Computed values

We ran r2SCAN+D3(BJ) on orthorhombic HgSe (mercury selenide) in Pnma (ε_biax = -0.75% in the (100) plane) and found that its V/N is 27.5 Å³ per atom. In experiments on unstrained HgSe (F-43m), the volume is 27.98 Å³/atom (diffraction). When rhombohedral ordered GaP0.8Sb0.2 in R3m is calculated with GFN1-xTB (tight binding), the V/N is 23.7 Å³ per atom. When Zr5Si in Cmmm is calculated with BEEF-vdW, the V/N is 21.1 Å³ per atom. We ran optB86b-vdW on tetragonal Zn2BC2 in I4/mmm and found that its V/N is 10.7 Å³ per atom. When hexagonal calcium gold copper phosphide (Ca2AuCuP2) in P-6m2 is calculated with r²SCAN, the V/N is 19.7 Å³ per atom. When orthorhombic ordered SrRu2Si0.5Ge1.5 in Amm2 is calculated with r²SCAN, the V/N is 19.0 Å³ per atom. When orthorhombic ordered Ta0.5Nb0.5Au4 in Cmmm is calculated with SevenNet-0 (machine-learned potential) (remark: doubtful: it relaxed to a cell whose proportions differ from the given one's by over 8%), the V/N is 18.2 Å³ per atom. When Pd5SbGe in P4/mmm is calculated with optB88-vdW, the V/N is 16.7 Å³ per atom. When rhombohedral bismuth telluride (at p = 3 GPa) is calculated with LDA, the V/N is 31.0 Å³ per atom. In experiments on Bi2Te3 (R-3m) at ambient pressure, the volume is 33.95 Å³/atom (diffraction). We ran MACE-MPA-0 (machine-learned potential) on rhombohedral Sc2SbAsO6 in R3m and found that its V/N is 15.3 Å³ per atom. We ran rev-vdW-DF2 on rhombohedral Ru3Mo3Al2 intermetallic in R32 and found that its V/N is 14.7 Å³ per atom. When Na2LiRhCl6 in R3 (-0.8% uniaxial strain along [0001]) is calculated with vdW-DF, the V/N is 25.0 Å³ per atom. We ran r2SCAN+rVV10 on 1T-silicon ditelluride (ε_biax = +2.4% in the (0001) plane) and found that its V/N is 28.7 Å³ per atom. We ran r2SCAN+D3(BJ) on epsilon-InSe in P-6m2 and found that its V/N is 29.6 Å³ per atom. We ran PBEsol+D3(BJ) on orthorhombic SrO2 (strontium peroxide) in Immm and found that its V/N is 14.6 Å³ per atom. In the lab, SrO2 (I4/mmm) shows a volume of 13.76 Å³/atom (diffraction). When trigonal Mg3Mn3Se4Te2 in P3m1 is calculated with CHGNet 0.3.0+D3(BJ) (machine-learned potential) (remark: not the ground state), the V/N is 27.0 Å³ per atom.